Li2SnTeO6 (Pnn2): theory against experiment

Volume. Calculations give 10.9 Å³/atom with HSE06, 10.8 Å³/atom with r²SCAN+rVV10, 11.41 Å³/atom with PBE, 10.93 Å³/atom with r²SCAN, 10.66 Å³/atom with HSEsol and 10.53 Å³/atom with HSE06+D3. Experiment gives 10.89 Å³/atom (diffraction).

Band gap. Calculations give 3.85 eV with TASK, 5.69 eV with DD-r²SCANH with spin-orbit coupling, 6.40 eV with DD-RSH-CAM with spin-orbit coupling, 5.09 eV with G0W0 with spin-orbit coupling, 4.43 eV with HSEsol, 4.25 eV with HSE06, 3.12 eV with r²SCAN+rVV10, 5.12 eV with G₀W₀@r²SCAN, 2.10 eV with PBE, 4.55 eV with HSE06+D3, 3.09 eV with r²SCAN and 5.04 eV with GW (G₀W₀@r²SCAN). Experiment gives 4.0 eV.